crystal & space group & system & functional & result & observed \\
\hline
NbMo6 & R-3m & - & MACE-MPA-0 (machine-learned potential) & lowest optical phonon frequency at Γ (imaginary shown as negative) 162.6 cm⁻¹ & - \\
monoclinic TaCsN$_{2}$O$_{8}$ & C2/m, no. 12 & - & SevenNet-l3i5+D3(BJ) (machine-learned potential) & lowest optical phonon frequency at Γ (imaginary shown as negative) 38.54 cm⁻¹ & - \\
triclinic C$_{4}$H$_{5}$NO$_{4}$Se & P-1, no. 2 & - & rVV10 & lowest optical phonon frequency at Γ (imaginary shown as negative) 55.01 cm⁻¹ & - \\
L12 Sn$_{3}$La & Pm-3m, no. 221 & - & LDA & lowest optical phonon frequency at Γ (imaginary shown as negative) 59.10 cm⁻¹ & - \\
RbCaSbCl6 & P312 & - & PBEsol & lowest optical phonon frequency at Γ (imaginary shown as negative) 30.21 cm⁻¹; direction-averaged optical dielectric constant 2.967; directionally averaged long-wavelength refractive index 1.722; birefringence Δn (n$_{e}$ − n$_{o}$) -0.126 & - \\
monoclinic C$_{8}$H$_{2}$Cl$_{4}$O$_{4}$ & C2/m, no. 12 & fixed C$_{8}$H$_{2}$Br$_{4}$O$_{4}$ cell & rVV10 & lowest optical phonon frequency at Γ (imaginary shown as negative) 38.88 cm⁻¹ & - \\
cubic Ti-Pt-Al compound TiPt$_{2}$Al & Fm-3m, no. 225 & - & HSE12s & lowest optical phonon frequency at Γ (imaginary shown as negative) -59.36 cm⁻¹ & - \\
cubic RuLiCs$_{2}$C$_{6}$N$_{6}$ & Fm-3m, no. 225 & - & MACE-MPA-0 (machine-learned potential) & lowest optical phonon frequency at Γ (imaginary shown as negative) -48.89 cm⁻¹ & - \\
hexagonal close-packed Mg & - & - & EAM (force field) & lowest optical phonon frequency at Γ (imaginary shown as negative) 131.4 cm⁻¹ & - \\
hexagonal TiNi$_{6}$Ge$_{6}$ (titanium nickel germanide) & P6/mmm, no. 191 & - & PET-OMat-S (machine-learned potential) & lowest optical phonon frequency at Γ (imaginary shown as negative) -60.36 cm⁻¹ & - \\
tetragonal MgPbSe$_{2}$ (magnesium lead selenide) & P4/mmm, no. 123 & - & BEEF-vdW & lowest optical phonon frequency at Γ (imaginary shown as negative) -88.49 cm⁻¹ & - \\
rhombohedral Zr$_{2}$Au$_{2}$C (zirconium gold carbide) & R-3m, no. 166 & - & MACE-MPA-0 (machine-learned potential) & lowest optical phonon frequency at Γ (imaginary shown as negative) 57.25 cm⁻¹ & - \\
hexagonal Ni-Cu-Pd compound Ni$_{10}$CuPd & P-6m2, no. 187 & - & MACE-MPA-0 (machine-learned potential) & lowest optical phonon frequency at Γ (imaginary shown as negative) 33.54 cm⁻¹ & - \\
rhombohedral W-Mo-Ni compound WMo$_{2}$Ni & R-3m, no. 166 & - & PBEsol & lowest optical phonon frequency at Γ (imaginary shown as negative) -29.40 cm⁻¹ & - \\
orthorhombic Co-Pt-Pd compound CoPtPd$_{2}$ & Pmm2, no. 25 & - & PBEsol & lowest optical phonon frequency at Γ (imaginary shown as negative) 94.06 cm⁻¹ & - \\
rhombohedral Ba$_{6}$Pd$_{5}$O$_{15}$ (barium palladium oxide) & R32, no. 155 & - & PET-OMat-S (machine-learned potential) & lowest optical phonon frequency at Γ (imaginary shown as negative) -126.8 cm⁻¹ & - \\
tetragonal Sn$_{4}$SSe$_{2}$Te & P4/mmm, no. 123 & - & MACE-MPA-0 (machine-learned potential) & lowest optical phonon frequency at Γ (imaginary shown as negative) -94.72 cm⁻¹ & - \\
ZrPd2O6 & P-31m & - & vdW-DF & lowest optical phonon frequency at Γ (imaginary shown as negative) 178.3 cm⁻¹ & - \\
triclinic C$_{4}$H$_{12}$I$_{4}$N$_{2}$ & P-1, no. 2 & under an applied pressure of 6 GPa & PBEsol & lowest optical phonon frequency at Γ (imaginary shown as negative) 55.43 cm⁻¹ & - \\
tetragonal Pt-Pd-Au-Ga compound PtPdAuGa & P4mm, no. 99 & - & HSE06 & lowest optical phonon frequency at Γ (imaginary shown as negative) 70.02 cm⁻¹ & - \\
TiRuRhAl & F-43m & - & PET-OMat-S (machine-learned potential) & lowest optical phonon frequency at Γ (imaginary shown as negative) 222.4 cm⁻¹ & - \\
rhombohedral Na$_{2}$CrO$_{4}$ (sodium chromium oxide) & R-3, no. 148 & +0.5% biaxial strain parallel to (0001) & PBEsol & lowest optical phonon frequency at Γ (imaginary shown as negative) 22.78 cm⁻¹; direction-averaged optical dielectric constant 2.633; directionally averaged long-wavelength refractive index 1.623; birefringence Δn (n$_{e}$ − n$_{o}$) 0.002 & unstrained Na2CrO4 (Cmcm): refractive index = 1.788 (powder, at 589 nm, greatest principal value, grain immersion in white light) \\
GaAl4PAs4 & Imm2 & - & PET-OMAD-S (machine-learned potential) & lowest optical phonon frequency at Γ (imaginary shown as negative) 69.17 cm⁻¹ & - \\
Pt10PbSi & Pmmm & - & PET-MAD-S 1.6 (machine-learned potential) & lowest optical phonon frequency at Γ (imaginary shown as negative) -85.39 cm⁻¹ & - \\
orthorhombic Hf-Ni-Ga compound HfNiGa$_{2}$ & Cmcm, no. 63 & - & SevenNet-0 (machine-learned potential) & lowest optical phonon frequency at Γ (imaginary shown as negative) 52.79 cm⁻¹ & - \\
cubic Rb$_{2}$NaZnF$_{6}$ (rubidium sodium zinc fluoride) & Fm-3m, no. 225 & - & r²SCAN & lowest optical phonon frequency at Γ (imaginary shown as negative) 93.46 cm⁻¹ & - \\
rhombohedral Mn-Co-Al-Sn compound Mn$_{2}$Co$_{4}$AlSn & R-3m, no. 166 & - & PBEsol & lowest optical phonon frequency at Γ (imaginary shown as negative) 134.6 cm⁻¹ & - \\
monoclinic C$_{8}$H$_{4}$N$_{2}$S$_{2}$ & P2$_{1}$/c, no. 14 & under an applied pressure of 2 GPa & r2SCAN+D3(BJ) & lowest optical phonon frequency at Γ (imaginary shown as negative) 45.13 cm⁻¹ & - \\
monoclinic SrSi$_{4}$O$_{9}$ & C2, no. 5 & - & PBEsol & lowest optical phonon frequency at Γ (imaginary shown as negative) 67.16 cm⁻¹; direction-averaged optical dielectric constant 3.060; directionally averaged long-wavelength refractive index 1.749 & - \\
monoclinic Co-Pd-Pt-Fe compound Co$_{2}$PdPtFe$_{8}$ & C2/m, no. 12 & - & EAM (force field) & lowest optical phonon frequency at Γ (imaginary shown as negative) 73.37 cm⁻¹ & - \\
NiAl3 & Pmmm & +1.6% biaxial strain in the (001) plane, other dimensions held & PET-OMAD-S (machine-learned potential) & lowest optical phonon frequency at Γ (imaginary shown as negative) 142.4 cm⁻¹ & - \\
rhombohedral ZnMgSeTe & R3m, no. 160 & - & PET-MAD-S 1.6 (machine-learned potential) & lowest optical phonon frequency at Γ (imaginary shown as negative) 48.53 cm⁻¹ & - \\